Calculated properties

Calculations on NpOs2 (space group Fd-3m) with DFT-r2SCAN yield a bulk modulus of 222 GPa.
Calculations on Cd2HgS2Te (space group Imm2) with MACE-MPA-0 (machine-learned potential) yield a bulk modulus of 41 GPa.
Calculations on Ge₃SeTe₂ (space group P3m1, trigonal) with DFT-r2SCAN yield a bulk modulus of 33 GPa.
With DFT-r2SCAN, we obtain for Ba₂Pd₆GeAs (space group R3̄m, rhombohedral) a bulk modulus of 92 GPa.
With DFT-r2SCAN, we obtain for TiTaCr (space group Imma, orthorhombic) a bulk modulus of 192 GPa.
Calculations on BaRu₂AsP (space group I4mm, tetragonal) with PET-OMAD-S (machine-learned potential) yield a bulk modulus of 84 GPa.
With rigid-ion Morse (force field), we obtain for LiCoFeO₃ (space group C2, monoclinic) (remark: doubtful) a bulk modulus of 180 GPa.
Calculations on MnRhAu (space group P4/nmm, tetragonal) with MACE-MPA-0 (machine-learned potential) yield a bulk modulus of 136 GPa.
Calculations on Pt₅PdZn₄ (space group P4/mmm, tetragonal) with MACE-MPA-0 (machine-learned potential) yield a bulk modulus of 179 GPa.
Calculations on Mg₅S₃Se₂ (space group Immm, orthorhombic) with PET-MAD-S 1.6 (machine-learned potential) yield a bulk modulus of 73 GPa.
Calculations on LaTiO₃ (space group Imma, orthorhombic) with DFT-PBEsol yield a bulk modulus of 194 GPa.
Calculations on CsLaSeTe (space group R3m, rhombohedral) with SevenNet-0 (machine-learned potential) yield a bulk modulus of 26 GPa.
With DFT (LDA), we obtain for SnSe₂ (space group R3̄m, rhombohedral) a bulk modulus of 33 GPa.
With EAM (force field), we obtain for Pd₃Al₅ (space group Pmmm, orthorhombic) (remark: doubtful: it relaxed to a cell whose proportions differ from the given one's by over 8%) a bulk modulus of 112 GPa.
With r2SCAN+rVV10, we obtain for Sn₃O₄ (space group P2₁/c, monoclinic) a bulk modulus of 42 GPa.
With MACE-MPA-0 (machine-learned potential), we obtain for Sc₂AsSb (space group P6₃/mmc, hexagonal) a bulk modulus of 72 GPa.
With PET-OMat-S (machine-learned potential), we obtain for Cr₆CSe₂ (space group C2/m, monoclinic) a bulk modulus of 109 GPa.
Calculations on Lu₃S₄ (space group I4̄3d, cubic) with MACE-MPA-0 (machine-learned potential) yield a bulk modulus of 80 GPa.
Calculations on Cs₂ZnClI₃ (space group Immm, orthorhombic) with DFT-PBEsol yield a bulk modulus of 14 GPa.
With DFT-PBEsol, we obtain for FeGaAl (space group P42/mmc) (remark: not the ground state) a bulk modulus of 123 GPa.
Calculations on Cr₂PtPdNi₂ (space group P4/mmm, tetragonal) with DFT-PBEsol (remark: not the ground state; doubtful) yield a bulk modulus of 256 GPa.
With Stillinger-Weber (force field), we obtain for Cd₄SSe₃ (space group P3m1, trigonal) a bulk modulus of 55 GPa.
With PET-MAD-S 1.6 (machine-learned potential), we obtain for ZrTi₂W (space group P4/mmm, tetragonal) a bulk modulus of 109 GPa.
With DFT-PBEsol, we obtain for Rh5RuAl6 (space group Cmmm) a bulk modulus of 215 GPa.
Calculations on Sr₂AsBr (space group R3̄m, rhombohedral) with DFT-PBEsol yield a bulk modulus of 30 GPa.
With DFT-PBEsol, we obtain for Rh₄NiAl₅ (space group P4/mmm, tetragonal) a bulk modulus of 204 GPa.
With MACE-MPA-0 (machine-learned potential), we obtain for Y₂HfN₂S₂ (space group I4/mmm, tetragonal) a bulk modulus of 130 GPa.
Calculations on MnNiS₂O₈ (space group P3̄m1, trigonal) with HSE12s yield a bulk modulus of 103 GPa.
With PET-OMat-S (machine-learned potential), we obtain for LaGaO₃ (space group Imma, orthorhombic) a bulk modulus of 158 GPa. In the lab, LaGaO3 (Pnma) shows a bulk modulus of 165 GPa (second-order Birch-Murnaghan fit to published V-P data).
Calculations on Ni₇Pd₂ (space group P6̄2m, hexagonal) with EAM (force field) yield a bulk modulus of 137 GPa.
Calculations on RbKZnSe (space group F4̄3m, cubic) with AM05+U yield a bulk modulus of 15 GPa.
Calculations on Ca3Mg2Cu2P4 (space group P-3m1) with DFT-PBEsol yield a bulk modulus of 70 GPa.